Calculated properties

Formula	Symmetry	Case	Theory	Remark	Result	observed
alpha-Li₃N	-	+1% biaxial strain in the (0001) plane	AM05	-	computed band-gap energy 0.96 eV	unstrained Li3N (P6/mmm): band gap 2.2 eV (300 K)
Ag₂TaNbO₆	R3̄, no. 148	-	rSCAN	doubtful: it includes the strain energy of another functional's geometry	enthalpy of formation -2.16 eV atom⁻¹	-
Pr₃Co₁₃B₂	P6/mmm, no. 191	-	GGA-PBE	-	enthalpy of formation -0.13 eV atom⁻¹	-
Pd	Fm-3m	-	PBE+rVV10L	-	atomic volume 15.1 Å³ per atom	volume 14.75 Å³/atom (diffraction)